{"formula": "CaAgCuSi2", "case": "(100) film, about 8 Å thick, with Pd for the outermost Ag", "xc": "hybrid DFT (HSE06)", "theoretical band gap [eV]": 0.00}
{"formula": "BaScTe3", "sg": "C2/m", "case": "(110) surface, 11.0 Å film", "xc": "hybrid DFT (HSE06)", "theoretical band gap [eV]": 1.82}
{"formula": "NiPd5", "sg": "P4/mmm, No. 123", "case": "(110) slab, film 5.8 angstroms in thickness", "xc": "PBEsol+DMFT", "theoretical band gap [eV]": 0.00}
{"formula": "Ga2SeTe", "sg": "Pnma, No. 62", "case": "sheet, 2 layers thick", "xc": "HSE06+D3", "theoretical band gap [eV]": 1.95, "observed": "GaTe0.5Se0.5 (alloy, monoclinic, C2/m): band gap 1.8 eV (nanostructure, photoluminescence)"}
{"formula": "As4W5", "sg": "I4/m, No. 87", "case": "(110) slab, film 6.8 angstroms in thickness", "xc": "HISS", "theoretical band gap [eV]": 0.00}
{"formula": "As4MoV", "sg": "Cm, No. 8", "case": "(010) slab, film 4.9 angstroms in thickness", "xc": "HSE12s", "theoretical band gap [eV]": 0.00}
{"formula": "TiNbCAs", "sg": "P-6m2", "case": "(11-20) surface, 4.9 Å film", "xc": "DFT (r2SCAN)", "theoretical band gap [eV]": 0.00}
{"formula": "Br2IK", "sg": "R-3m, No. 166", "case": "(10-10) slab, film 9.1 angstroms in thickness", "xc": "DFT (PBEsol)", "theoretical band gap [eV]": 1.60}
{"formula": "palladium tetrafluoride", "sg": "Fdd2, No. 43", "case": "(100) slab, film 6.9 angstroms in thickness", "xc": "HISS", "theoretical band gap [eV]": 2.47}
{"formula": "CaGdMg6", "sg": "P-6m2, No. 187", "xc": "PBEsol+D3(BJ)+U", "theoretical band gap [eV]": 0.00}
{"formula": "Cu3Sn", "sg": "P63/mmc, No. 194", "xc": "WC", "theoretical band gap [eV]": 0.00, "observed": "Cu3Sn (phase not stated): band gap 0 eV (a metal, no gap)"}
{"formula": "InGa2B2P5", "sg": "R3m", "xc": "DFT (r2SCAN)", "theoretical band gap [eV]": 0.36}
{"formula": "Sn2Ti", "sg": "Fddd, No. 70", "case": "(010) slab, film 7.3 angstroms in thickness", "xc": "hybrid DFT (HSE06)", "theoretical band gap [eV]": 0.00}
{"formula": "CdSe4Sn3", "sg": "R-3m, No. 166", "xc": "hybrid DFT (HSE06)", "theoretical band gap [eV]": 0.15}
{"formula": "La2TaNbO8", "sg": "C2", "xc": "hybrid DFT (HSE06)", "theoretical band gap [eV]": 5.41}
{"formula": "Al3Ti4", "case": "(0001) film, thickness ~11 Å, Ga replacing the outermost Al atoms", "xc": "DFT (r2SCAN)", "remark": "doubtful", "theoretical band gap [eV]": 0.00}
{"formula": "AgBaBiSe3", "sg": "P21/m, No. 11", "case": "(010) slab, film 6.4 angstroms in thickness", "xc": "HISS", "theoretical band gap [eV]": 1.82}
{"formula": "Bi2Sb4SeTe8", "sg": "Cm, No. 8", "case": "sheet, number of layers: 1", "xc": "HSE06+D3", "theoretical band gap [eV]": 1.14}
{"formula": "NiPbTh", "sg": "F-43m, No. 216", "xc": "HSEsol+SOC", "remark": "doubtful: the gap is so narrow that the bands may be crossed or inverted", "theoretical band gap [eV]": 0.04}
{"formula": "GaN2PZr4", "sg": "P-6m2, No. 187", "case": "(11-20) slab, film 5.0 angstroms in thickness", "xc": "hybrid DFT (HSE06)", "theoretical band gap [eV]": 0.00}
{"formula": "C3Hf3N2Nb2", "sg": "I4/mmm, No. 139", "case": "(110) slab, film 9.0 angstroms in thickness", "xc": "HSEsol", "theoretical band gap [eV]": 0.00}
{"formula": "In3Mg2", "sg": "R-3m, No. 166", "case": "(10-11) slab, film 11.5 angstroms in thickness", "xc": "hybrid DFT (HSE06)", "theoretical band gap [eV]": 0.00}
{"formula": "AlRh5Ti4", "sg": "P4/mmm, No. 123", "case": "(110) slab, film 8.2 angstroms in thickness", "xc": "DFT (LDA)", "theoretical band gap [eV]": 0.00}
{"formula": "HfNTa2", "sg": "P4/nmm, No. 129", "case": "(100) slab, film 4.9 angstroms in thickness", "xc": "DFT (r2SCAN)", "theoretical band gap [eV]": 0.00}
{"formula": "MnPt2Se6", "sg": "C2/m, No. 12", "case": "sheet, 2 layers thick", "xc": "hybrid DFT (HSE06)", "theoretical band gap [eV]": 0.50}
{"formula": "Au2GeIn3Mg3", "sg": "Cm, No. 8", "xc": "DFT (LDA)", "theoretical band gap [eV]": 0.00}
{"formula": "Sc3InN4", "sg": "Pmmn", "case": "(010) surface, 11.3 Å film", "xc": "DFT (LDA)", "theoretical band gap [eV]": 0.58}
{"formula": "Rb2Se4Sn2Sr", "sg": "C2/m, No. 12", "case": "(100) slab, film 7.9 angstroms in thickness", "xc": "DFT (r2SCAN)", "theoretical band gap [eV]": 1.79}
{"formula": "PtAg", "sg": "R-3m", "xc": "HSEsol", "theoretical band gap [eV]": 0.00}
{"formula": "Cu2PdSc8", "sg": "C2/m, No. 12", "xc": "SG4", "theoretical band gap [eV]": 0.00}
{"formula": "MgPbS2", "sg": "R-3m, No. 166", "case": "(11-20) slab, film 5.8 angstroms in thickness", "xc": "N12", "theoretical band gap [eV]": 0.54}
{"formula": "Ag4AsIn2SbSe8", "sg": "Cm, No. 8", "xc": "PBEsol+D3", "theoretical band gap [eV]": 1.08}